Calculated properties

At the LAK level, As substituting for Ge in Si7Ge (space group P-43m) (1 in 4) shows a ΔE$_{sub}$ of 0.66 eV.

According to GW (G₀W₀@PBEsol), YGa$_2$AlN$_4$ (space group P2/m) has a calculated energy band gap of 1.69 eV.

At the PBE+D3(BJ) level, P$_{\mathrm{Se}}$ (site 3 of 3) in ordered HfSe$_{1.5}$Te$_{0.5}$ (space group P3m1) (1 of 12 replaced) shows an a-axis length of 3.737 Å, a unit cell dimension c of 12.29 Å, a doped-site bond distance d$_{avg}$, averaged over the 3 nearest neighbours of 2.536 Å and a relative change in volume per atom of -1.874 %.

According to GGA-PBE, TiVO4 (space group I-4m2) (remark: doubtful: the cell is unstable against strain in DFT) has a C11 of 215.6 GPa, a C12 of 270.0 GPa, a C13 of 137.2 GPa, a C33 of 166.1 GPa and a C44 of 47.32 GPa.

According to PBE+D3, a (0001)-oriented beta-Ge$_3$N$_4$ surface (space group P6$_3$/m) (6.2 Å thick film) has an electron affinity (EA) of 5.14 eV.

At the r²SCAN level, v$_{\mathrm{K}}$ (q = 0) in KHg$_2$ (space group Imma) (calculated in a cell of 24 atoms) shows an average outward breathing displacement of the defect's nearest neighbours of -0.044 Å and a largest host-atom relaxation distance of 0.128 Å.

At the PET-MAD-S 1.6+D3(BJ) (machine-learned potential) level, ordered Hf$_{0.75}$Zr$_{0.25}$S$_{0.25}$Se$_{1.75}$ (space group Cm) (remark: without LO-TO splitting) shows a highest optical phonon frequency at Γ of 287 cm⁻¹.

According to PBE+D3(BJ), ordered AlSb$_{0.75}$As$_{0.25}$ (space group P$\bar{4}$3m) has a reciprocal of the direction-averaged inverse hole effective mass of 0.184 mₑ.

According to GGA-PBE, a (11$\bar{2}$0)-oriented RuCuAl$_4$ surface (space group R$\bar{3}$m) (6.1 Å thick film) has a calculated energy band gap of 0.00 eV.

At the PET-OMAD-S (machine-learned potential) level, a (010)-oriented Cd$_2$ZnTe$_3$ surface (space group Imm2) (13.5 Å thick film) shows a surface energy of 0.26 J/m^2.

According to r2SCAN+D3(BJ), a sheet of 4H-NbSe2 (space group P-6m2) (2 layers) has a work function φ of 5.75 eV. Measurements on NbSe2 (P63/mmc) find a work function of 5.9 eV.

According to LDA, FeCoPtNi (space group P2/m) has a density of states N(E) averaged over approximately E$_F$ ± 0.4 eV of 1.036 states/eV per atom, a near-E$_F$ spin polarization of -43.62 % and a maximum local spin moment of 2.791 μB.